Simulation summary

La2InGa11 [Cm, No. 8] / DFT-PBEsol / density 6.837 g/cm³ / mean distance to the closest neighbouring atom 2.606 angstrom / a 8.528 angstrom / lattice constant b 8.534 angstrom / unit-cell parameter c 7.740 angstrom / conventional-cell β 90.60 deg
TiNbCo4 [F-43m, No. 216], Ni_{Co} center, on 1 of 16 sublattice sites / r2SCAN+rVV10 / density of states within about 0.4 eV of the Fermi energy 1.241 states/eV per atom / spin polarization near E_F -0.82 % / largest on-site spin moment 1.517 μB
HfNCl [R-3m, No. 166], atomically thin sheet, number of layers: 2 / DFT-PBEsol / computed E_g^dir 2.508 eV; vs expt.: bulk HfNCl (R-3m): smallest direct gap = 4.0 eV (powder, optical spectroscopy)
Na6SbPS8 [P-4] / DFT-PBE / B_0 22 GPa
SnPb3CGe3 [Amm2, No. 38] / DFT-r2SCAN / density 7.325 g/cm³ / mean distance to the closest neighbouring atom 2.530 angstrom / a 4.202 angstrom / lattice constant b 8.621 angstrom / unit-cell parameter c 12.14 angstrom / average distance from Pb to the nearest atom 2.488 angstrom
CuIr3 [Pm-3m, No. 221] / PET-OMat-S (machine-learned potential) / Hill-averaged shear modulus G_H 78.70 GPa / polycrystalline Young's modulus (Hill) 214.2 GPa / largest normal-mode wavenumber at the simulation cell's Brillouin-zone center 189.6 cm^-1 / ΔH_mix from the Fm-3m end members Ir and Cu 226.9 meV per atom / Poisson's ratio (Voigt–Reuss–Hill average) 0.361 / aggregate compressional wave velocity V_P 4.380 km s⁻¹
W2Mo3(100) slab [C2/m, No. 12], film thickness 6.4 Å / DFT-PBEsol / computed E_gap 0.00 eV
Cd2Zn2Te3Se [R3m] / MACE-MPA-0+D3(BJ) (machine-learned potential) / E_f -0.38 eV atom⁻¹
InGa4Sb5 [Cm, No. 8] / DFT-PBE / a 7.722 angstrom / lattice constant b 4.459 angstrom / unit-cell parameter c 18.37 angstrom
Ca4ZnO5(110) slab [I4/m, No. 87], film thickness 5.3 Å / DFT-PBE / electron affinity (EA) 1.46 eV
ZrTiS4 [P-3m1, No. 164], Zr_{Ti}× center, 24-atom simulation cell, with respect to the elemental phases / PBE+D3(BJ) / ΔE_f -0.84 eV
Co2IrAl3 [P-3m1, No. 164] / DFT-PBEsol / density 8.965 g/cm³ / mean distance to the closest neighbouring atom 2.465 angstrom / a 4.082 angstrom / unit-cell parameter c 5.020 angstrom / average distance between Co and its 8 nearest neighbours 2.495 angstrom / average distance between Ir and its 8 nearest neighbours 2.521 angstrom
NbMoSe2S2 [P3m1, No. 156], Mo_{Nb}× center, 24-atom simulation cell, with respect to the elemental phases / PET-OMAD-S (machine-learned potential) (remark: doubtful: it includes the strain energy of another functional's geometry) / ΔE_f 0.42 eV
HfNb2TiO8 [Pmmm, No. 47] / MACE-MPA-0 (machine-learned potential) / B_0 208 GPa
diamond-cubic Ge [Fd-3m], (110) surface, 4.0 Å film, hydrogen-capped / DFT-PBE / E_vac − E_VBM 4.99 eV
InGaN2 [P3m1, No. 156], Ga_{i}× center, 36-atom simulation cell, with respect to the elemental phases / DFT-PBEsol / ΔE_f 5.33 eV